According to HSE06, cubic InVF3 (space group Pm-3m) (-1% biaxial strain in the (111) plane) has a lattice constant a of 4.197 Å, a density of 5.006 g/cm³, a mean distance to the nearest neighbour of 2.268 Å, a shortest distance from F to its first shell of neighbours of 2.098 Å, a longest distance from F to its first shell of neighbours of 2.098 Å and a strain normal to the (111) plane of 1.215 %. At the PBEsol level, antiperovskite Sr3NSb (space group Pm-3m) shows a lattice constant a of 5.142 Å, a density of 4.868 g/cm³, a mean distance to the nearest neighbour of 2.784 Å and a mean distance from Sb to its 12 nearest neighbours of 3.636 Å. In experiments on it, a = 5.173 Å (cubic antiperovskite). According to r2SCAN, BiNbO4 (space group I41/a) has a lattice constant a of 5.322 Å, a lattice constant c of 11.34 Å, a density of 7.564 g/cm³, a mean distance to the nearest neighbour of 1.966 Å and a mean distance from Bi to its 8 nearest neighbours of 2.448 Å. As measured, BiNbO4 (phase not stated) has a density of 7.297 g/cm³ (from XRD lattice parameters). According to r2SCAN, triclinic Ga2ZnSeSTe2 (space group P1) has a lattice constant a of 5.685 Å, a lattice constant b of 5.796 Å, a lattice constant c of 6.864 Å, a density of 5.082 g/cm³, a mean distance to the nearest neighbour of 2.427 Å and a shortest distance from S to its first shell of neighbours of 2.315 Å. According to HSE06, rhombohedral ScNa2O6Cl (space group R-3) has a lattice constant a of 5.210 Å, a lattice constant c of 12.69 Å, a density of 3.715 g/cm³ and a mean distance to the nearest neighbour of 1.829 Å. At the r2SCAN level, orthorhombic AlCuPt2 (space group Pmmm) shows a lattice constant a of 2.842 Å, a lattice constant b of 3.423 Å, a lattice constant c of 5.654 Å, a density of 14.51 g/cm³ and a mean distance to the nearest neighbour of 2.633 Å. At the HSE06 level, tetragonal ordered Sc0.5Ga0.25Al0.25N (space group P4/mmm) (at 7.5 GPa) shows a lattice constant a of 3.037 Å, a lattice constant c of 8.617 Å, a density of 5.070 g/cm³, a mean distance to the nearest neighbour of 2.117 Å, a shortest distance from N to its first shell of neighbours of 2.087 Å and a longest distance from N to its first shell of neighbours of 2.222 Å. According to r2SCAN, rhombohedral ZrBi2CaO6 (space group R3) (at 4.5 GPa) has a lattice constant a of 5.872 Å, a lattice constant c of 14.40 Å, a density of 7.476 g/cm³, a mean distance to the nearest neighbour of 2.154 Å, a shortest distance from Zr to its first shell of neighbours of 2.041 Å and a longest distance from Zr to its first shell of neighbours of 2.177 Å. According to r2SCAN, Ni2GeO4 (space group Fd-3m) has a lattice constant a of 8.222 Å, a density of 6.071 g/cm³ and a mean distance to the nearest neighbour of 1.860 Å. Experimentally, Ni2GeO4 (Fd-3m) has a = 8.216 Å (spinel). At the PBEsol level, orthorhombic IrV shows a lattice constant a of 5.765 Å, a lattice constant b of 6.672 Å, a lattice constant c of 2.780 Å, a density of 15.11 g/cm³ and a mean distance to the nearest neighbour of 2.490 Å. Experiment gives it a = 5.791, b = 6.756, c = 2.796 Å (diffraction, on the paper's own axes). At the r2SCAN level, BeZn3S4 (space group R3m) shows a lattice constant a of 3.722 Å, a lattice constant c of 36.59 Å, a density of 3.783 g/cm³, a mean distance to the nearest neighbour of 2.245 Å, a shortest distance from Zn to its first shell of neighbours of 2.305 Å and a longest distance from Zn to its first shell of neighbours of 2.328 Å. According to r2SCAN, hexagonal YAl2 (yttrium dialuminide) (space group P6/mmm) (+2% biaxial strain in the (0001) plane) has a lattice constant a of 4.605 Å, a lattice constant c of 3.495 Å, a density of 3.696 g/cm³, a mean distance to the nearest neighbour of 2.833 Å, a shortest distance from Y to its first shell of neighbours of 3.182 Å and a longest distance from Y to its first shell of neighbours of 3.495 Å. Measurements on unstrained YAl2 (Fd-3m) find a density of 3.933 g/cm³ (X-ray density). At the r2SCAN level, hexagonal ScTe (scandium monotelluride) (space group P63/mmc) shows a lattice constant a of 4.131 Å, a lattice constant c of 13.75 Å, a density of 5.640 g/cm³, a mean distance to the nearest neighbour of 2.919 Å, a shortest distance from Te to its first shell of neighbours of 2.898 Å and a longest distance from Te to its first shell of neighbours of 2.983 Å. When it is measured, a = 4.097, c = 13.602 Å (293 K, diffraction). When ScTe (hexagonal, P63/mmc) is measured, the density is 5.65 g/cm³ (298 K). At the r2SCAN level, hexagonal Cu2Nb (space group P6/mmm) shows a lattice constant a of 4.259 Å, a lattice constant c of 2.586 Å, a density of 8.990 g/cm³, a mean distance to the nearest neighbour of 2.502 Å and a mean distance from Cu to its 11 nearest neighbours of 2.656 Å. According to HSE06, tetragonal GaCd2LiS4 (space group I-42m) (+3% biaxial strain in the (001) plane) has a lattice constant a of 5.926 Å, a lattice constant c of 10.58 Å, a density of 3.843 g/cm³, a mean distance to the nearest neighbour of 2.389 Å, a longest distance from S to its first shell of neighbours of 2.549 Å and a strain normal to the (001) plane of -4.048 %. According to HSE06+D3, F (space group R-3m) (remark: doubtful: two programs disagree under rVV10) has a lattice constant a of 3.163 Å, a lattice constant c of 10.94 Å, a mean distance to the nearest neighbour of 1.389 Å, a shortest distance from F to its first shell of neighbours of 1.389 Å and a longest distance from F to its first shell of neighbours of 1.389 Å. At the HSE06 level, monoclinic HfRb2Cl2I4 (space group C2/m) (-1% uniaxial strain along [100]) shows a lattice constant a of 13.05 Å, a lattice constant b of 8.291 Å, a lattice constant c of 6.860 Å, a density of 4.236 g/cm³, a mean distance to the nearest neighbour of 2.865 Å and a shortest distance from Cl to its first shell of neighbours of 2.426 Å. According to HSE06, trigonal Hg2Cd3MgTe6 (space group P3m1) has a lattice constant a of 4.628 Å, a lattice constant c of 22.71 Å, a density of 6.022 g/cm³ and a mean distance to the nearest neighbour of 2.831 Å. At the r2SCAN level, tetragonal ZnCs2F5 (space group P4/mmm) (-2% biaxial strain in the (001) plane) shows a lattice constant a of 6.298 Å, a lattice constant c of 4.197 Å, a density of 4.251 g/cm³, a mean distance to the nearest neighbour of 2.210 Å, a shortest distance from Cs to its first shell of neighbours of 3.079 Å and a longest distance from Cs to its first shell of neighbours of 3.149 Å. According to r2SCAN, monoclinic LaAcK2Se4 (space group P2/m) has a lattice constant a of 7.809 Å, a lattice constant b of 4.508 Å, a lattice constant c of 8.062 Å, a density of 4.698 g/cm³, a mean distance to the nearest neighbour of 3.142 Å and a β of the conventional cell of 108.8 °. At the r2SCAN level, orthorhombic Sn2Si2CGe3 (space group Amm2) (at 4 GPa) shows a lattice constant a of 3.786 Å, a lattice constant b of 7.825 Å, a lattice constant c of 11.09 Å, a density of 5.291 g/cm³, a mean distance to the nearest neighbour of 2.248 Å and a shortest distance from Ge to its first shell of neighbours of 2.310 Å. At the r2SCAN level, InGaAl4P6 (space group P3m1) (-3% biaxial strain in the (0001) plane) shows a lattice constant a of 3.801 Å, a lattice constant c of 19.54 Å, a density of 3.249 g/cm³, a mean distance to the nearest neighbour of 2.353 Å, a shortest distance from In to its first shell of neighbours of 2.452 Å and a longest distance from In to its first shell of neighbours of 2.535 Å. At the r2SCAN level, monoclinic Bi3AuCo (space group P21/m) (-1% biaxial strain in the (001) plane) shows a lattice constant a of 7.690 Å, a lattice constant b of 4.005 Å, a lattice constant c of 8.090 Å, a density of 11.90 g/cm³, a mean distance to the nearest neighbour of 2.721 Å and a shortest distance from Bi to its first shell of neighbours of 2.688 Å. At the r2SCAN level, chalcopyrite zinc silicon phosphide shows a lattice constant a of 5.377 Å, a lattice constant c of 10.47 Å, a density of 3.411 g/cm³, a mean distance to the nearest neighbour of 2.283 Å, a shortest distance from P to its first shell of neighbours of 2.256 Å and a longest distance from P to its first shell of neighbours of 2.362 Å. Experiment gives it a = 5.4, c = 10.441 Å (chalcopyrite, 298 K) and a density of 3.39 g/cm³ (X-ray). According to r2SCAN, Rh2PtAl3 (space group P4/mmm) has a lattice constant a of 3.056 Å, a lattice constant c of 8.748 Å, a density of 9.792 g/cm³, a mean distance to the nearest neighbour of 2.595 Å and a mean distance from Pt to its 8 nearest neighbours of 2.630 Å. According to r2SCAN, tetragonal SnLa2CaN (space group P4/mmm) has a lattice constant a of 5.094 Å, a lattice constant c of 4.949 Å, a density of 5.826 g/cm³, a mean distance to the nearest neighbour of 2.719 Å and a mean distance from N to its 6 nearest neighbours of 2.523 Å. According to r2SCAN, wurtzite aluminum arsenide has a lattice constant a of 4.004 Å, a lattice constant c of 6.587 Å, a density of 3.700 g/cm³, a mean distance to the nearest neighbour of 2.456 Å, a shortest distance from As to its first shell of neighbours of 2.456 Å and a longest distance from As to its first shell of neighbours of 2.466 Å. When AlAs (cubic, F-43m) is measured, the density is 3.76 g/cm³ (300 K). At the r2SCAN level, rhombohedral ordered In0.5Ga0.5AlO3 (space group R-3) shows a lattice constant a of 5.081 Å, a lattice constant c of 14.09 Å, a density of 5.290 g/cm³, a mean distance to the nearest neighbour of 1.900 Å, a shortest distance from Al to its first shell of neighbours of 1.856 Å and a longest distance from Al to its first shell of neighbours of 2.037 Å. According to r2SCAN, monoclinic SnMgPb2Se4 (space group P2/m) (+2.25% uniaxial strain along [010]) has a lattice constant a of 7.270 Å, a lattice constant b of 4.311 Å, a lattice constant c of 7.318 Å, a density of 6.714 g/cm³, a mean distance to the nearest neighbour of 2.918 Å and a shortest distance from Se to its first shell of neighbours of 2.818 Å. According to r2SCAN, trigonal Ti6CO2 (space group P-31m) has a lattice constant a of 5.183 Å, a lattice constant c of 4.785 Å, a density of 4.941 g/cm³ and a mean distance to the nearest neighbour of 2.096 Å. At the r2SCAN level, orthorhombic Au4PtBa (space group Cmmm) (at 4 GPa) shows a lattice constant a of 5.705 Å, a lattice constant b of 9.754 Å, a lattice constant c of 4.480 Å, a density of 14.92 g/cm³, a mean distance to the nearest neighbour of 2.838 Å and a shortest distance from Au to its first shell of neighbours of 2.728 Å. At the r2SCAN level, monoclinic ZnSiPSb (space group Cc) shows a lattice constant a of 8.096 Å, a lattice constant b of 8.101 Å, a lattice constant c of 6.800 Å, a density of 4.488 g/cm³, a mean distance to the nearest neighbour of 2.373 Å and a β of the conventional cell of 125.2 °.